Crystal  Symmetry  System  lab value  Method  Remark  Result
rock salt hafnium(III) nitride  Fm-3m, #225  vanadium dopant on a hafnium site, 1 of 16 replaced  -  MACE-MPA-0 (machine-learned potential)  -  ΔE_sub 1.42 eV
AsP  R3m, #160  (11-20)-oriented surface, slab thickness = 16.3 Å  -  MACE-MPA-0+D3(BJ) (machine-learned potential)  -  surface energy σ 0.77 J/m²
Ga4Te2SeS  P3m1, #156  -  -  BLYP+D3  -  theoretical maximum bandgap in the neighbourhood of the Fermi energy 0.231 eV; theoretical highest occupied to lowest unoccupied eigenvalue gap 0.231 eV
Na4BaS2I2  P4/mmm, #123  tellurium dopant on an iodine site (4-fold site), with 12.5% tellurium  -  DFT (PBEsol)  -  total magnetic moment per cell 0.986 Bohr magnetons; maximum spin magnetic moment on a single atom 0.163 Bohr magnetons
ordered Hf0.5Zr0.5Se2  Pc, #7  -  -  DFT (PBE)  -  mean nearest-neighbour (NN) distance of zirconium for a coordination number of 7 2.774 angstrom
NbZn3  -  thin (111)-oriented layer, ~9 Å thick, outermost Zn replaced by Ir  -  DFT (PBE)  -  theoretical energy band gap 0.00 eV
ordered AlP0.6As0.4  R3m, #160  antimony dopant on an arsenic site (site 1 of 2), 1 of 6 replaced  -  DFT (r2SCAN)  -  ΔE_sub 1.20 eV
tetragonal germanium(IV) oxide  -  (001)-oriented surface, slab thickness = 8.7 Å  -  MS2  doubtful: it includes the strain energy of another functional's geometry  surface energy σ 2.28 J/m²
GaAlAsP  Cm  -  -  PET-OMAD-S (machine-learned potential)  -  excess enthalpy over a mechanical mixture of Cm GaAlAs2 and Cm GaAlP2 0.405 meV/atom
BaNbMnAs2  I-4m2  (100) surface, 8.0 Å film  -  DFT (PBEsol)  -  surface energy σ 1.23 J/m²
ordered Sn0.5Ge0.5  P6_3mc, #186  antimony dopant on a germanium site, 1 of 18 replaced  -  PET-OMAD-S (machine-learned potential)  -  ΔE_sub 0.07 eV
CaZnC2O6  R-3, #148  -  -  PBE+D4  -  theoretical maximum bandgap in the neighbourhood of the Fermi energy 4.130 eV; theoretical highest occupied to lowest unoccupied eigenvalue gap 4.130 eV
ordered PtGe0.5Si0.5  Pmn2_1, #31  (100)-oriented surface, slab thickness = 3.6 Å  -  DFT (r2SCAN)  -  mean nearest-neighbor separation 2.433 angstrom; height difference between the highest and lowest nuclei in the film 2.947 angstrom; minimum interatomic distance 2.394 angstrom
TiAu4  I4/m, #87  (110)-oriented surface, slab thickness = 13.7 Å  -  r2SCAN+rVV10  -  theoretical energy band gap 0.00 eV
Mo (molybdenum)  -  (001)-oriented surface, slab thickness = 11.1 Å  -  DFT (LDA)  -  density of electronic states g(E) within roughly 0.2 eV on either side of the Fermi level 0.984 states/eV per atom
α-germanium(II) selenide  -  2D form, thickness of 3 layers  GeSe (Pnma): band gap 1.26 eV (nanostructure, 4 layers, diffuse reflectance)  rev-vdW-DF2  -  theoretical energy band gap 0.87 eV
cubic dipotassium hexabromoplatinate  -  -  -  r2SCAN+rVV10  -  theoretical energy band gap 1.33 eV
VPt3  Pm-3m  neutral V vacancy, 32-atom cell  -  DFT (r2SCAN)  -  density of electronic states g(E) within roughly 0.4 eV on either side of the Fermi level 0.936 states/eV per atom; spin polarisation near the Fermi level 48.84 %; total magnetic moment per cell 8.227 Bohr magnetons; maximum spin magnetic moment on a single atom 1.779 Bohr magnetons
MgTe (magnesium telluride)  P6_3mc, #186  (10-10)-oriented surface, slab thickness = 4.0 Å  bulk MgTe (phase not stated): band gap 3.6 eV  DFT (PBE)  -  theoretical energy band gap 2.73 eV
PdTa2S2Se4  C2/m, #12  -  -  PBE+D3(BJ)  -  a 12.08 angstrom; b-axis length 3.315 angstrom; lattice parameter c 10.41 angstrom; volumetric mass density 7.607 g/cm^3; mean nearest-neighbor separation 2.466 angstrom; β angle of the conventional unit cell 117.3 degrees
NaCl-type caesium iodide  -  (110)-oriented surface, slab thickness = 5.4 Å  CsI (Pm-3m): electron affinity 0.1 eV  SCAN  -  electron affinity χ 1.12 eV
GaAl2N2As  I-4m2  -  -  PET-OMat-S (machine-learned potential)  -  softest optical mode frequency at q = 0 (negative if unstable) 127.2 cm⁻¹
AlB3P4  P-43m  -  -  DFT (PBEsol)  -  mean atomic volume 13.7 Å3/atom
Tl2O  R-3m  sheet, 1 layer  -  rev-vdW-DF2  -  ionization potential 4.99 eV
CdCl2  R-3m  sheet, 3 layers  bulk CdCl2 (R-3m): band gap 6.4 eV (single crystal, near-normal-incidence reflectance)  HSE06@PBE  -  theoretical energy band gap 5.00 eV
In4Ga4As6SbP  Pm, #6  -  -  r2SCAN+rVV10  doubtful: it includes the strain energy of another functional's geometry  excess enthalpy over a mechanical mixture of R3m In2Ga2As3Sb and R3m In2Ga2As3P 3.606 meV/atom
B20 cobalt monogermanide  -  (001)-oriented surface, slab thickness = 9.3 Å  -  WC  doubtful: it includes the strain energy of another functional's geometry  surface energy σ 1.61 J/m²
MgHgS2  R3m  -  -  DFT (PBE)  -  theoretical energy band gap 0.73 eV
ordered Mg0.75Zn0.25Se  R-3m, #166  (11-20)-oriented surface, slab thickness = 3.8 Å  -  PBE+D3(BJ)  doubtful: it includes the strain energy of another functional's geometry  surface energy σ 0.69 J/m²
RuNiSi2  P2_1, #4  -  -  PET-OMat-S+D3(BJ) (machine-learned potential)  -  heat of formation -0.69 eV/atom
InAl3O6  R3  -  -  HSE06@PBE  -  theoretical maximum bandgap in the neighbourhood of the Fermi energy 5.499 eV; theoretical highest occupied to lowest unoccupied eigenvalue gap 5.499 eV
BiAsN2F2  C2/c, #15  2D form, thickness 1 layer  -  HSE06@PBE  -  theoretical direct gap Eg,dir 3.322 eV